Computed values

When antifluorite K2Te is calculated with PBEsol+D3(BJ), the volume is 41.1 Å³ per atom. As measured, it has a volume of 45.15 Å³/atom (diffraction).
We ran SevenNet-0 (machine-learned potential) on niobium zirconium nitride (NbZrN2) [P4/nmm] and found that its volume is 12.0 Å³ per atom.